Computed values

We ran r2SCAN meta-GGA on C5Sn3Ti2 (P3m1) (remark: without LO-TO splitting) and found that its ω_max(Γ) is 726 cm^-1.
When Zn2HfO4 (Imma) is calculated with DFT (PBEsol) (remark: without LO-TO splitting), the ω_max(Γ) is 671 cm^-1.
When wurtzite boron arsenide is calculated with DFT (PBEsol) (remark: without LO-TO splitting), the ω_max(Γ) is 701 cm^-1. In experiments on BAs (zinc blende, F-43m), the highest zone-centre phonon is 697.7 cm⁻¹ (single crystal, Raman spectroscopy).
We ran r2SCAN meta-GGA on BaAu2O4 (I41/a) (+2.4% uniaxial strain along [001]) (remark: without LO-TO splitting) and found that its ω_max(Γ) is 605 cm^-1.
We ran HSE06 hybrid DFT on HfZn (P4/nmm) (remark: without LO-TO splitting) and found that its ω_max(Γ) is 172 cm^-1.
When C5V4W (P-6m2) is calculated with MACE-MPA-0 (machine-learned potential) (remark: without LO-TO splitting), the ω_max(Γ) is 644 cm^-1.
We ran HSEsol on GaMnPt2 (Fm-3m) (remark: without LO-TO splitting) and found that its ω_max(Γ) is 231 cm^-1.
When GaIrMg (I4mm) (biaxially strained by +1% in the (001) plane) is calculated with PET-OMat-S (machine-learned potential) (remark: without LO-TO splitting), the ω_max(Γ) is 306 cm^-1.